First-principles data

MACE-MPA-0 (machine-learned potential) run on cubic praseodymium mononitride (PrN) (space group Fm3̄m, no. 225) finished: longitudinal speed of sound in a polycrystal = 6.079 km/s, transverse speed of sound in a polycrystal = 3.591 km/s, elastic Debye temperature = 454.6 K
MACE-MPA-0 (machine-learned potential) run on cubic CaCu₃Os₄O₁₂ (space group Im3̄, no. 204) finished: longitudinal speed of sound in a polycrystal = 5.627 km/s, transverse speed of sound in a polycrystal = 2.431 km/s, elastic Debye temperature = 370.9 K
PET-OMat-S (machine-learned potential) run on B2 AlCo (space group Pm-3m) finished: longitudinal speed of sound in a polycrystal = 7.117 km/s, transverse speed of sound in a polycrystal = 4.067 km/s, elastic Debye temperature = 594.5 K [expt.: Debye temperature = 630 K (calorimetric, adiabatic low-temperature calorimetry)]
PET-MAD-S 1.6 (machine-learned potential) run on B2 LiMg (space group Pm-3m) finished: longitudinal speed of sound in a polycrystal = 6.026 km/s, transverse speed of sound in a polycrystal = 3.432 km/s, elastic Debye temperature = 417.1 K
MACE-MPA-0 (machine-learned potential) run on cubic RhRuZn₂ (space group Fm3̄m, no. 225) finished: longitudinal speed of sound in a polycrystal = 4.945 km/s, transverse speed of sound in a polycrystal = 2.670 km/s, elastic Debye temperature = 369.1 K
PET-MAD-S 1.6 (machine-learned potential) run on cubic diantimony tetroxide (SbO₂) (space group Fm3̄m, no. 225), same cell size and shape as BiO₂ finished: longitudinal speed of sound in a polycrystal = 5.236 km/s, transverse speed of sound in a polycrystal = 3.074 km/s, elastic Debye temperature = 425.3 K
GGA-PBE run on cubic MoRe (space group Pm3̄m, no. 221) finished: longitudinal speed of sound in a polycrystal = 5.567 km/s, transverse speed of sound in a polycrystal = 2.855 km/s, elastic Debye temperature = 383.0 K [expt.: Mo0.5Re0.5 (alloy, β (bcc), Im-3m): Debye temperature = 320 K (calorimetric)]
CHGNet 0.3.0 (machine-learned potential) run on cubic GdIn₃ (space group Pm3̄m, no. 221) finished: longitudinal speed of sound in a polycrystal = 2.854 km/s, transverse speed of sound in a polycrystal = 0.915 km/s, elastic Debye temperature = 105.3 K
PET-OMAD-S (machine-learned potential) run on cubic magnesium sulphide (MgS) (space group Fm3̄m, no. 225), same cell size and shape as MgSe finished: longitudinal speed of sound in a polycrystal = 6.060 km/s, transverse speed of sound in a polycrystal = 3.724 km/s, elastic Debye temperature = 449.3 K
SevenNet-l3i5 (machine-learned potential) run on cubic molybdenum (Mo) (space group Im3̄m, no. 229) finished: longitudinal speed of sound in a polycrystal = 5.618 km/s, transverse speed of sound in a polycrystal = 1.812 km/s, elastic Debye temperature = 244.0 K [expt.: longitudinal speed of sound = 6370 m/s (bcc, 298 K), transverse speed of sound = 3.41 km/s (bcc, at 2.25 MHz), Debye temperature = 380 K (approximate value)]
rigid-ion Morse (force field) run on cubic ordered Mg₂Sn₀.₅Si₀.₅O₄ (space group F4̄3m, no. 216) finished: longitudinal speed of sound in a polycrystal = 7.428 km/s, transverse speed of sound in a polycrystal = 3.748 km/s, elastic Debye temperature = 566.5 K
MACE-MPA-0 (machine-learned potential) run on spinel Sc₂ZnO₄ finished: longitudinal speed of sound in a polycrystal = 7.691 km/s, transverse speed of sound in a polycrystal = 4.060 km/s, elastic Debye temperature = 586.3 K
CHGNet 0.3.0 (machine-learned potential) run on L12 Ni₃Fe (space group Pm3̄m, no. 221) finished: longitudinal speed of sound in a polycrystal = 4.416 km/s, transverse speed of sound in a polycrystal = 2.129 km/s, elastic Debye temperature = 321.1 K [expt.: Ni3Fe (phase not stated): Debye temperature = 400 K (calorimetric, approximate value, specific heat)]
PET-OMat-S (machine-learned potential) run on cubic iridium triarsenide (IrAs₃) (space group Im3̄, no. 204) finished: longitudinal speed of sound in a polycrystal = 4.989 km/s, transverse speed of sound in a polycrystal = 2.928 km/s, elastic Debye temperature = 356.5 K
SevenNet-0+D3(BJ) (machine-learned potential) run on alpha-CsPbI3 (space group Pm-3m) finished: longitudinal speed of sound in a polycrystal = 2.251 km/s, transverse speed of sound in a polycrystal = 1.062 km/s, elastic Debye temperature = 96.52 K
SevenNet-l3i5 (machine-learned potential) run on cubic zirconium mononitride (ZrN) (space group Fm3̄m, no. 225), same cell size and shape as TiN finished: longitudinal speed of sound in a polycrystal = 10.54 km/s, transverse speed of sound in a polycrystal = 4.932 km/s, elastic Debye temperature = 777.7 K [expt.: unstrained ZrN (B1, Fm-3m): Debye temperature = 515 K (calorimetric, computed per mole of metal atoms, not per mole of all atoms, low-temperature specific heat)]
PET-OMat-S (machine-learned potential) run on cubic ErYHgCd (space group F4̄3m, no. 216) finished: longitudinal speed of sound in a polycrystal = 3.183 km/s, transverse speed of sound in a polycrystal = 1.657 km/s, elastic Debye temperature = 187.0 K
GGA-PBE run on rock-salt InN (space group Fm-3m) finished: longitudinal speed of sound in a polycrystal = 5.912 km/s, transverse speed of sound in a polycrystal = 3.397 km/s, elastic Debye temperature = 478.1 K [expt.: InN (P63mc): Debye temperature = 660 K (298 K)]
GGA-PBE run on orthorhombic Al₃P₂As (space group Imm2, no. 44) finished: longitudinal speed of sound in a polycrystal = 7.021 km/s, transverse speed of sound in a polycrystal = 4.008 km/s, elastic Debye temperature = 475.4 K
GGA-PBEsol run on cubic Ga₄PN₃ (space group P4̄3m, no. 215), same cell size and shape as Al₄PN₃ (remark: doubtful) finished: longitudinal speed of sound in a polycrystal = 7.042 km/s, transverse speed of sound in a polycrystal = 3.640 km/s, elastic Debye temperature = 521.2 K
PET-OMat-S (machine-learned potential) run on cubic TiMoCoPt (space group F4̄3m, no. 216) (remark: not the ground state) finished: longitudinal speed of sound in a polycrystal = 4.814 km/s, transverse speed of sound in a polycrystal = 2.185 km/s, elastic Debye temperature = 302.8 K
EAM (force field) run on L12 Au₃Ni finished: longitudinal speed of sound in a polycrystal = 3.534 km/s, transverse speed of sound in a polycrystal = 1.497 km/s, elastic Debye temperature = 201.7 K
GFN1-xTB (tight binding) run on wurtzite Si₀.₅Ge₀.₅ (space group P6₃mc, no. 186) finished: longitudinal speed of sound in a polycrystal = 5.910 km/s, transverse speed of sound in a polycrystal = 3.235 km/s, elastic Debye temperature = 376.7 K
DFT-LDA run on cubic scandium mononitride finished: longitudinal speed of sound in a polycrystal = 9.976 km/s, transverse speed of sound in a polycrystal = 6.171 km/s, elastic Debye temperature = 914.6 K [expt.: Debye temperature = 721 K]